Computed values

1. Cr2VO6 in P4_2/mnm: PBEsol total magnetic moment per atom 0.56 μ_B/atom
2. InAgCs2Br6 in I4/mmm, bromine-site chlorine, 1 in 18: PBE calculated maximum gap around the Fermi energy 0.407 eV, calculated E_gap (HOMO-LUMO) 0.216 eV [experiment: undoped InAgCs2Br6 (Fm-3m): optical gap 2.36 eV (powder, diffuse reflectance)]